Simulation summary

GGA-PBEsol run on RuCo₂NiSi₈ (space group P2/m), (001)-plane biaxial strain: +1% finished: cell volume per atom = 13.3 Å3/atom
DFT-LDA run on AlB2-type YB₂ (space group P6/mmm) finished: cell volume per atom = 11.6 Å3/atom [observed: volume = 11.98 Å³/atom (diffraction)]